Computed values

* Ge<sub>2</sub>Sc<sub>2</sub>Te<sub>5</sub> [P-3m1, No. 164], P-3m1 order with 14% unlike pairs: DFT-LDA (remark: doubtful: it includes the strain energy of another functional's geometry) formation energy -0.7 eV/atom
* Ca2OS [P-4m2]: HSE06@PBE calculated band gap 4.0 eV
* Ba<sub>3</sub>IrMn<sub>2</sub>O<sub>9</sub> [R3m, No. 160]: SCAN net magnetic moment 0.1 μB/atom
* C40 tantalum digermanide, +0.75% biaxial strain in the (0001) plane: PW91 density of states within about 0.2 eV of the Fermi level 0.377 states/eV per atom, energy relative to the unstrained cell 1.866 meV/atom, mean in-plane stress, positive in tension 2.324 GPa
* Ag<sub>2</sub>CuIn [I-4m2, No. 119]: MACE-MPA-0 (machine-learned potential) elastic constant C44 32.09 GPa, Poisson's ratio (Hill average) 0.396
* SnGe [R3m, No. 160], +1.6% biaxial strain in the (0001) plane, other dimensions held: GGA-PBEsol calculated band gap 0.0 eV
* Li<sub>5</sub>Fe<sub>2</sub>Ir<sub>2</sub>O<sub>10</sub> [C2, No. 5]: PBE+U net magnetic moment 0.0 μB/atom
* RuCo<sub>2</sub>NiSi<sub>8</sub> [Cm, No. 8], at 8 GPa: DFT-LDA density of states within about 0.4 eV of the Fermi level 0.332 states/eV per atom
* WSTe [P-6m2, No. 187], at 3 GPa: DFT-LDA volume 19 Å³/atom
* GeSiO<sub>4</sub> [P2<sub>1</sub>, No. 4], -0.8% uniaxial strain along [001]: GGA-PBEsol lattice constant a 4.996 Å, lattice constant b 5.039 Å, lattice constant c 6.976 Å, density 3.115 g/cm³, shortest distance from Si to its first shell of neighbours 1.619 Å, longest distance from Si to its first shell of neighbours 1.632 Å
* CdHgZn2Se4 [P3m1], P3m1 order with 10% unlike pairs: revPBE (remark: doubtful: it includes the strain energy of another functional's geometry) energy relative to the P3m1 order with 20% unlike pairs 0.156 meV/atom
* SnGe<sub>2</sub>SiO<sub>8</sub> [Pmmn, No. 59]: DFT-LDA (remark: doubtful: it includes the strain energy of another functional's geometry) energy relative to the Imm2 order -2.581 meV/atom
* TiSiC2 [P63mc], -2% biaxial strain in the (0001) plane: GGA-PBE strain normal to the (0001) plane 1.718 %
* Ba<sub>2</sub>YCu<sub>3</sub>O<sub>8</sub> [P4/mmm, No. 123], -1% biaxial strain in the (001) plane: r2SCAN meta-GGA strain normal to the (001) plane 0.718 %
* monoclinic aluminum niobate [C2/m, No. 12], -1.2% uniaxial strain along [100]: GGA-PBEsol lattice constant a 12.01 Å, lattice constant b 3.780 Å, lattice constant c 6.481 Å, density 4.356 g/cm³, mean distance to the nearest neighbour 1.855 Å, shortest distance from Nb to its first shell of neighbours 1.795 Å; vs lab value: AlNbO4 (C2/m): a = 12.156, b = 3.735, c = 6.489 Å (X-ray powder diffraction, on the paper's own axes)
* FeCoPd [P3m1, No. 156], +1% uniaxial strain along [0001]: GGA-PBEsol net magnetic moment 1.6 μB/atom